Calculated properties

DFT (PBE) run on Ni2AgSn (Fm-3m), Li substituting for Ni, 1 in 16 finished: DOS within ~0.4 eV of E_F = 0.563 states/eV per atom
DFT (LDA) run on Sn (No. 194), (0001) surface, d_slab = 3.8 Å, hydrogen termination finished: IP = 5.0 eV
PET-OMat-S (machine-learned potential) run on Ta2NbRu3 (No. 123), Ta_{Nb}^0, 24-atom supercell, referenced to the pure elements finished: E_f = -0.1 eV
GFN1-xTB (tight binding) run on NbMo3S7Se (No. 156), Nb_{Mo}^0 (site 2 of 3), cell size N_atoms = 36 (remark: doubtful: it relaxed to a cell whose proportions differ from the given one's by over 8%) finished: DOS within ~0.4 eV of E_F = 0.405 states/eV per atom
DFT (r2SCAN) run on ordered HfSnTe0.5S1.5Se2 (No. 1) finished: volume = 33 Å3/atom
PBEsol+D3(BJ) run on alpha-quartz SiO2 (No. 154), (0001) surface, 5.5 Å thick layer (remark: doubtful: it includes the strain energy of another functional's geometry) finished: surface energy per unit area = 2.5 J m⁻²; vs experiment: SiO2 (quartz, P3121): mean surface energy 0.78 J/m² (powder)
DFT (PBE) run on FeCo3B2 (No. 42) finished: DOS within ~0.4 eV of E_F = 0.919 states/eV per atom, spin polarization P close to the Fermi level = -47.43 %, maximum local spin moment = 2.099 Bohr magnetons
DFT (PBEsol) run on TiNb3Ru6Al2 (No. 164) finished: lowest q = 0 optical phonon frequency ν_opt (minus sign if imaginary) = 103.3 cm-1
vdW-DF run on MnSe (No. 166), Sb_{Mn}, substituted fraction x = 1/14 (remark: doubtful: it includes the strain energy of another functional's geometry) finished: substitution energy E_sub = 2.3 eV
HSE06@PBE run on NbN (No. 109), (110) surface, 7.2 Å thick layer finished: calculated band gap = 0.5 eV; vs experiment: bulk NbN (Fm-3m): band gap 0 eV (a metal, no gap)
DFT (PBE) run on ordered Hf0.5Zr0.5SiO4 (No. 119), Vac_{Si}^0 (site 1 of 2), cell size N_atoms = 36 finished: average outward breathing displacement of the defect's nearest neighbours = 0.075 Å, maximum atomic displacement in the host lattice = 0.102 Å
DFT (LDA) run on CsPbBr3 (I4/mcm), neutral Br vacancy (6-fold site), 30-atom cell finished: average outward breathing displacement of the defect's nearest neighbours = -0.158 Å, maximum atomic displacement in the host lattice = 0.170 Å
DFT (r2SCAN) run on NiAl (R-3m) finished: DOS within ~0.4 eV of E_F = 0.456 states/eV per atom
DFT (PBE) run on YSc2Al3N6 (No. 8) finished: formation enthalpy = -1.3 eV atom⁻¹
hybrid DFT (HSE06) run on ordered PbS0.5Se0.5 (No. 166), (11-20) surface, 8.6 Å thick layer finished: calculated direct gap E_g,dir = 1.956 eV; vs experiment: bulk PbS0.5Se0.5 (alloy, Fm-3m): band gap 0.33 eV (300 K)
PBE+D3 run on InTe (No. 194), 2D form, 3-layer stack finished: electron affinity = 4.2 eV
DFT (r2SCAN) run on LaYO3 (No. 155) finished: unit-cell parameter a = 6.031 Å, c lattice constant = 15.27 Å, D_calc = 5.714 g/cm³, mean nearest-neighbour distance = 2.309 Å, min. internuclear distance = 2.275 Å
DFT (PBE) run on Ba2NbSnO6 (P4/mmm), neutral O vacancy (next to 2 Sn), 30-atom cell finished: average outward breathing displacement of the defect's nearest neighbours = -0.146 Å, maximum atomic displacement in the host lattice = 0.146 Å
DFT (r2SCAN) run on Mo5As4 (No. 87), (110) surface, 20.3 Å thick layer finished: DOS within ~0.2 eV of E_F = 0.466 states/eV per atom
DFT (PBE) run on C1b MnPtSb, (110) surface, 11.0 Å thick layer finished: DOS within ~0.2 eV of E_F = 0.415 states/eV per atom, spin polarization P close to the Fermi level = 38.59 %, maximum local spin moment = 3.907 Bohr magnetons
hybrid DFT (HSE06) run on vacancy-ordered double perovskite Cs2TeCl6 (Fm-3m), (111) surface, 18.1 Å film finished: IP = 6.7 eV
rev-vdW-DF2 run on rhombohedral BN, Vac_{B}^0, cell size N_atoms = 32 finished: maximum local spin moment = 0.551 Bohr magnetons
revPBE run on In5GaP3As3 (No. 8) (remark: doubtful: the gap is so narrow that the bands may be inverted) finished: directional harmonic mean hole mass ⟨1/m_h*⟩⁻¹ = 0.076 m0
DFT (PBEsol) run on HfSiO4 (No. 65), Vac_{Si}^0, cell size N_atoms = 24 finished: calculated largest energy gap near the Fermi level = 2.721 eV, calculated HOMO-LUMO gap = 0.000 eV; vs experiment: undoped HfSiO4 (amorphous): band gap 6.0 eV
LAK run on ordered CsBr0.5Cl0.5 (No. 166), (11-20) surface, 10.0 Å thick layer finished: IP = 5.7 eV
DFT (r2SCAN) run on Pt2GeSi (Pmma), neutral Pt vacancy (next to 2 Ge and 4 Si), 32-atom cell, from the pure elements (remark: doubtful: it includes the strain energy of another functional's geometry) finished: E_f = 2.0 eV
PET-MAD-S 1.6+D3(BJ) (machine-learned potential) run on ordered In0.5Ga0.5Se (No. 156), 2D form, 1 monolayer finished: cleavage energy = 0.3 J m⁻²
PBE+D3 run on GeSSe (P3m1), sheet, 1 layer (remark: doubtful: the gap is so narrow that the bands may be crossed or inverted) finished: calculated band gap = 0.1 eV
DFT (PBE) run on delafossite PdCoO2 (remark: doubtful) finished: DOS within ~0.2 eV of E_F = 0.195 states/eV per atom
MACE-MPA-0 (machine-learned potential) run on MgCd2ZnSO3 (No. 6) finished: VRH shear modulus G = 17.58 GPa, E_VRH = 47.21 GPa, maximum zone-centre vibrational frequency of the computational cell = 486.0 cm-1, energy relative to the composition-weighted average of MgCd2ZnO4 and MgCd2ZnS4 in their Amm2 forms = 79.98 meV/atom, Hill-averaged Poisson ratio = 0.343, polycrystalline longitudinal elastic wave velocity v_l = 3.917 km s⁻¹
HSE06@PBE run on HfSiC2 (No. 160), (11-20) surface, 11.5 Å thick layer finished: electron affinity = 2.8 eV
DFT (PBE) run on Ge7Si5 (C2), Ga substituting for Si (next to 2 Ge and 2 Si), 20% Ga finished: calculated largest energy gap near the Fermi level = 0.407 eV, calculated HOMO-LUMO gap = 0.000 eV